Computed values

Formula  Space group  System  observed  Method  Remark  Maximum zone-center phonon frequency (no LO-TO splitting) [1/cm]
Kr (krypton)  No. 194  under 2 GPa  -  HSE06+D3  without LO-TO splitting  84
CsNbS2  No. 187  -  -  PET-MAD-S 1.6 (machine-learned potential)  without LO-TO splitting  382
Cs2GeCl5I  I4mm  +1.5% biaxial strain in the (110) plane, other dimensions held  -  r2SCAN  without LO-TO splitting  297
Y3OsZn2  P4/mmm  -  -  HSE06  without LO-TO splitting  211
Ta2NbRu6Pt3  C2/m  at 4 GPa  -  SevenNet-0 (machine-learned potential)  without LO-TO splitting  197
ZrCoGe2Si2  No. 160  -  -  SevenNet-l3i5 (machine-learned potential)  without LO-TO splitting  401
RbLi2SbBr6  No. 148  (0001) in-plane biaxial strain of +1.6%, no out-of-plane cell relaxation  -  r2SCAN  without LO-TO splitting  250
Li2SiSe3  Imm2  -  -  B3LYP  without LO-TO splitting  467
Ba2VO4  No. 139  biaxially strained by +1% in the (100) plane  -  PBEsol  without LO-TO splitting  492
Ga3Al2AsSb4  No. 44  ε_[010] = -0.75%, uniaxial  -  r2SCAN  without LO-TO splitting  348
WMoS4  No. 187  -3% strain along [11-20], no Poisson relaxation  -  r²SCAN+D3(BJ)  without LO-TO splitting  481
HfMoS3Te  P3m1  +0.8% biaxial strain in the (0001) plane  -  rVV10  without LO-TO splitting  366
ZrMo2SiC4  No. 156  biaxially strained by -0.5% in the (10-10) plane  -  PET-OMat-S (machine-learned potential)  without LO-TO splitting  742
Hf4PbSiAs6  No. 121  -  -  PET-OMat-S (machine-learned potential)  without LO-TO splitting  253
purple plague (AuAl2)  No. 225  biaxially strained by -1.5% in the (111) plane  -  EAM (force field)  without LO-TO splitting  199
PbO (lead(II) oxide)  No. 62  biaxially strained by -3% in the (100) plane  -  LDA  doubtful; without LO-TO splitting  504
Mg3CdO4  Pmm2  -  -  r2SCAN  without LO-TO splitting  620
NaCd2AlSe4  No. 82  under 2 GPa  -  r2SCAN  without LO-TO splitting  368
Cs2P2SO5  No. 44  biaxially strained by +1% in the (001) plane  -  r2SCAN  without LO-TO splitting  1254
TiSi3C4  No. 156  -  -  PET-OMAD-S (machine-learned potential)  without LO-TO splitting  855
SnCSi  No. 44  biaxially strained by +2.4% in the (001) plane  -  PBEsol  without LO-TO splitting  575
CdGeAsSb  No. 9  (100) in-plane biaxial strain of +2%, no out-of-plane cell relaxation  -  PBEsol  without LO-TO splitting  233
Na2AuBr  No. 225  -  -  PBEsol  without LO-TO splitting  149
Ba2CaWO6 (barium calcium tungstate)  No. 12  ε_[001] = +2%, uniaxial  unstrained Ba2CaWO6 (I4/m): highest zone-centre phonon = 834 cm⁻¹ (powder, Raman)  PBEsol  without LO-TO splitting  805